DFT (PBEsol) run on RaSrHfSnO₆ [F4̄3m, #216] finished: calculated max. energy gap near EF = 3.825 eV, calculated E_LUMO − E_HOMO = 3.825 eV
WC run on Tl₃CO₃F [P6₃/m, #176], In_Tl, 1 in 12 finished: calculated max. energy gap near EF = 1.777 eV, calculated E_LUMO − E_HOMO = 1.777 eV
HSE06 hybrid DFT run on CsRb4F5 [C2/m], neutral F vacancy (next to 1 Cs and 5 Rb), 30-atom cell finished: calculated max. energy gap near EF = 5.876 eV, calculated E_LUMO − E_HOMO = 0.691 eV, total magnetization of the cell = 1 μ_B, highest spin moment of any atom = 0.024 μ_B
GW (G0W0@r2SCAN) run on LaAuS2 [Pc], neutral S interstitial, 32-atom cell finished: calculated max. energy gap near EF = 2.752 eV, calculated E_LUMO − E_HOMO = 2.752 eV
HSE06 hybrid DFT run on ordered Si₀.₅Ge₀.₅ [P4₁22, #91] finished: calculated max. energy gap near EF = 0.995 eV, calculated E_LUMO − E_HOMO = 0.995 eV; vs experiment: Si0.5Ge0.5 (alloy, amorphous): optical gap 1.45 eV (film, hydrogenated a-Si,Ge:H, about 50 at.% Ge, glow discharge, Tauc plot)
r2SCAN+rVV10 run on CaTiGeO5 [C2/c] finished: calculated max. energy gap near EF = 3.302 eV, calculated E_LUMO − E_HOMO = 3.302 eV
HSE06+D3(BJ) run on Mo4SSe6Te [P3m1] finished: calculated max. energy gap near EF = 0.605 eV, calculated E_LUMO − E_HOMO = 0.605 eV
HSE06 hybrid DFT run on LiNb3O8 [P1], neutral Nb vacancy (site 3 of 3), 36-atom cell (remark: doubtful) finished: calculated max. energy gap near EF = 2.537 eV; vs experiment: undoped LiNb3O8 (P21/c): band gap 3.89 eV (powder, optical absorption edge)
HSE06 hybrid DFT run on ordered PbSe₀.₇₅Te₀.₂₅ [Cmmm, #65], S_Te, 1 in 4 finished: calculated max. energy gap near EF = 0.728 eV, calculated E_LUMO − E_HOMO = 0.728 eV
r2SCAN+D3(BJ) run on anatase titania finished: calculated max. energy gap near EF = 2.522 eV, calculated E_LUMO − E_HOMO = 2.522 eV; vs experiment: band gap 3.2 eV (anatase)
HISS run on CaMgGe [P31m, #157] finished: calculated max. energy gap near EF = 0.447 eV, calculated E_LUMO − E_HOMO = 0.447 eV
HSE06 hybrid DFT run on Cu2CdSiS2Se2 [Fmm2], Cl substituting for Se, 1 in 8 finished: calculated max. energy gap near EF = 1.612 eV, calculated E_LUMO − E_HOMO = 0.000 eV
HSE06+D3(BJ) run on HfSSe [P1̄, #2] finished: calculated max. energy gap near EF = 1.482 eV, calculated E_LUMO − E_HOMO = 1.482 eV
HSE06 hybrid DFT run on ordered AlAs₀.₂Sb₀.₈ [I4̄, #82], P_Sb, 1 in 16 finished: calculated max. energy gap near EF = 1.758 eV, calculated E_LUMO − E_HOMO = 1.758 eV
DFT (PBEsol) run on LaY₃O₆ [R3, #146], Hf_La, 1 in 4 finished: calculated max. energy gap near EF = 3.939 eV, calculated E_LUMO − E_HOMO = 0.000 eV
r2SCAN+rVV10 run on BaRh₄O₈ [R3̄m, #166], P_O (site 1 of 2), 1 in 16 finished: calculated max. energy gap near EF = 0.442 eV, calculated E_LUMO − E_HOMO = 0.000 eV
HSE06 hybrid DFT run on Sc₃Al₃N₂O₆ [C2/m, #12], Sn_Sc (4-fold site), 1 in 6 finished: calculated max. energy gap near EF = 0.885 eV, calculated E_LUMO − E_HOMO = 0.479 eV, total magnetization of the cell = 1 μ_B, highest spin moment of any atom = 0.277 μ_B
DD-RSH-CAM run on ScSH [P6̄m2, #187] finished: calculated max. energy gap near EF = 1.936 eV, calculated E_LUMO − E_HOMO = 1.936 eV
r2SCAN meta-GGA run on K3Cd3OCl8 [P1], far pair (remark: doubtful) finished: calculated max. energy gap near EF = 1.767 eV
r2SCAN meta-GGA run on Fr₂NiO₂ [I4/mmm, #139], Cl_O, 1 in 10 finished: calculated max. energy gap near EF = 1.030 eV, calculated E_LUMO − E_HOMO = 0.000 eV
DFT (PBEsol) run on In2AlP3 [Pm] finished: calculated max. energy gap near EF = 1.232 eV, calculated E_LUMO − E_HOMO = 1.232 eV
HLE16 run on Sr2PrSbO6 [P21/c] finished: calculated max. energy gap near EF = 0.820 eV, calculated E_LUMO − E_HOMO = 0.245 eV
r2SCAN0 run on Ca₃RuO₆ [R3̄, #148], F_O (site 2 of 2), 1 in 24 (remark: doubtful: the cells may be in different spin or electronic states, so their differences needn't come from the stated change) finished: calculated max. energy gap near EF = 2.011 eV, calculated E_LUMO − E_HOMO = 2.011 eV, highest spin moment of any atom = 1.756 μ_B
DFT (PBEsol) run on double perovskite Ba2CdWO6 [Fm-3m], neutral Ba vacancy, 30-atom cell (remark: doubtful: the moment doesn't fit the electron count, so bands are partly filled on this k-mesh) finished: calculated max. energy gap near EF = 3.010 eV, calculated E_LUMO − E_HOMO = 0.000 eV
DD-r2SCANH run on Zn₂Si₃O₈ [C2/m, #12] finished: calculated max. energy gap near EF = 7.055 eV, calculated E_LUMO − E_HOMO = 7.055 eV
HSE06 hybrid DFT run on GaAl2Sb3 [Cc], Te substituting for Sb (site 1 of 3), 4.17% Te (remark: doubtful: differences from other cells or methods may come from unequal k-meshes, smearings or other settings) finished: calculated max. energy gap near EF = 1.433 eV
DFT-LDA run on tetragonal lead monoxide, Y_Pb, 1 in 16 (remark: doubtful: the moment doesn't fit the electron count, so bands are partly filled on this k-mesh) finished: calculated max. energy gap near EF = 1.350 eV, calculated E_LUMO − E_HOMO = 0.000 eV; vs experiment: PbO (P4/nmm): band gap 1.94 eV (an indirect gap, at 300 K, by optical absorption, on a single crystal)
r2SCAN+rVV10 run on Mg3BN3 [P4/mmm], Cu substituting for Mg (5-fold site), 1 in 24 finished: calculated max. energy gap near EF = 0.803 eV, calculated E_LUMO − E_HOMO = 0.000 eV
DFT-LDA run on In₇GaSe₅S₃ [P3m1, #156], V_S (q = 0) (site 3 of 3), 48-atom cell finished: calculated max. energy gap near EF = 0.339 eV, calculated E_LUMO − E_HOMO = 0.339 eV
HSE12 run on chalcopyrite silver aluminium telluride, Bi_Te, 1 in 16 finished: calculated max. energy gap near EF = 1.018 eV, calculated E_LUMO − E_HOMO = 0.911 eV, total magnetization of the cell = 1 μ_B, highest spin moment of any atom = 0.284 μ_B; vs experiment: undoped AgAlTe2 (I-42d): band gap 2.27 eV
HISS run on RbCdCrCl₆ [P312, #149] finished: calculated max. energy gap near EF = 4.854 eV, calculated E_LUMO − E_HOMO = 4.854 eV, highest spin moment of any atom = 2.894 μ_B
SCAN+rVV10 run on bismuth tetroxide [Pnna, #52], Sn_Bi (site 1 of 2), 1 in 16 finished: calculated max. energy gap near EF = 1.113 eV, calculated E_LUMO − E_HOMO = 0.000 eV; vs experiment: undoped BiO2 (C2/c): optical gap 2.0 eV (at an unstated temperature)